Calculated properties

Compound  Symmetry  Case  Functional  Remark  Result  lab value
Na₂ZnPH(100)  P2₁/m  6.0-Å-thick slab  r²SCAN  -  surface energy 0.31 J/m2  -
HfCuZn  P31m  In replacing Zn, site fraction 1/9  SCAN+rVV10  -  density of states within about 0.4 eV of the Fermi level 0.515 states/eV per atom  -
Y₃Sc₂InN₆  P4mm  neutral Y-on-In antisite defect, 48-site supercell  r2SCAN+D3(BJ)  -  calculated widest gap near the Fermi level 0.614 eV; calculated gap between filled and empty levels 0.614 eV  -
2H-niobium disulfide  P6₃/mmc  Ca replacing Nb, site fraction 1/8  r2SCAN+D3(BJ)  -  substitution energy 1.58 eV  -
TlTaSe₃(001)  Pnma  22.1-Å-thick slab  r²SCAN  -  surface energy 0.13 J/m2  -
V₂W₆CN₇  P3m1  P replacing N (site 7 of 7), 14.3% P doping  r2SCAN+SOC  -  density of states within about 0.4 eV of the Fermi level 0.433 states/eV per atom  -
ordered HfAs₀.₅P₀.₅(112̄0)  R3m  7.3-Å-thick slab  PET-OMAD-S (machine-learned potential)  -  surface energy 1.81 J/m2  -
Rh₅AgIn₄  P4/mmm  -  GGA-PBEsol  -  bulk modulus 174 GPa  -
ordered YAs₀.₇₅Sb₀.₂₅  Cmmm  neutral vacant As site (site 1 of 2), 32-site supercell  r²SCAN  -  mean outward shift of the defect site's first shell of neighbours 0.043 Å; largest shift of a host atom 0.046 Å  -
ScZr7  Immm  neutral O interstitial, 24-atom cell, Zr-rich  SevenNet-0 (machine-learned potential)  -  formation energy -4.36 eV  -
BiSb₅Se₆Te₃  Cm  -  r2SCAN+D3(BJ)-ATM+SOC  doubtful: it includes the strain energy of another functional's geometry  formation energy -0.19 eV/atom  -
Pb5SSe2Te2  Imm2  (100) surface, 8.8 Å film  GGA-PBEsol  -  ionization potential 4.48 eV  -
MgCu₅Ga₂  P4/mmm  neutral vacant Cu site (14-fold site), 32-site supercell  HSE  -  density of states within about 0.4 eV of the Fermi level 0.230 states/eV per atom  -
InBiO₂(101̄0)  P6₃/mmc  14.5-Å-thick slab  r²SCAN  -  density of states within about 0.2 eV of the Fermi level 0.151 states/eV per atom  -
Cu₅Ge  Cmmm  -  r²SCAN  -  lattice constant a 3.659 Å; lattice constant b 10.77 Å; lattice constant c 3.665 Å; density 8.976 g/cm³; mean distance to the nearest neighbour 2.540 Å; shortest distance between two atoms 2.516 Å  -
Sc₈Ru₆CoRh  Cmmm  -  PET-OMat-S (machine-learned potential)  -  bulk modulus 134 GPa  -
MgVO₃(110)  Cmcm  4.7-Å-thick slab  HSE  -  electron affinity 2.31 eV  -
Sb6Se2Te7  Cm  sheet, 2 layers  HSEsol  doubtful  ionization potential 4.96 eV  -
ordered HgSe₀.₅Te₀.₅(100)  Pmn2₁  6.7-Å-thick slab  mBEEF  -  ionization potential 5.41 eV  -
CoPtF₆  R3̄  Ni replacing Co, site fraction 1/4  WC  -  calculated widest gap near the Fermi level 0.328 eV; calculated gap between filled and empty levels 0.328 eV  -
ordered TlCl₀.₆Br₀.₄(010)  C2/m  4.4-Å-thick slab  r²SCAN  -  electron affinity 1.84 eV  -
IrB (iridium monoboride)  -  slab model of the (112̄0) surface, ~14 Å thick, outermost Ir replaced by Ni  HISS  -  work function 5.51 eV  -
Cu₃Si (tricopper silicide)  Pm3̄m  (111) surface plane, 8.3-Å-thick slab  HSE03  doubtful: it includes the strain energy of another functional's geometry  surface energy 1.07 J/m2  -
La3AlO  Cmcm  -  HSE  doubtful: it includes the strain energy of another functional's geometry  formation energy -1.31 eV/atom  -
Sr₅BiAs₂  I4/mcm  neutral vacant As site, 32-site supercell  r²SCAN  -  density of states within about 0.4 eV of the Fermi level 0.325 states/eV per atom  -
RhCo₄Al₅(101)  P4/mmm  11.2-Å-thick slab  r2SCAN+rVV10  -  density of states within about 0.2 eV of the Fermi level 0.329 states/eV per atom; spin polarisation near the Fermi level 27.74 %; largest spin moment on one atom 1.809 μB  -
In₄GaAlAs₆  C222  -  r²SCAN  -  calculated widest gap near the Fermi level 0.507 eV; calculated gap between filled and empty levels 0.507 eV  -
tetragonal strontium titanate  -  -  QSGW  -  calculated band gap 4.08 eV  band gap 3.22 eV (perovskite, single crystal, 8 K, photoluminescence)
Ag₃Te₂  P4̄2₁m  -  GGA-PBEsol  -  formation energy -0.01 eV/atom  -
BaSrGa₂F₁₀  C2  -  HSE  -  formation energy -3.35 eV/atom  -
W₅Ta₄  I4/mmm  -  MACE-MPA-0 (machine-learned potential)  -  shear modulus (Hill average) 107.8 GPa; Young's modulus (Hill average) 290.1 GPa; elastic constant C11 476.8 GPa; elastic constant C12 230.8 GPa; elastic constant C13 222.2 GPa; elastic constant C33 505.9 GPa  -
Zr3GeSi  C2/m  In substituting for Si, 1 in 6  GGA-PBEsol  -  substitution energy 2.08 eV  -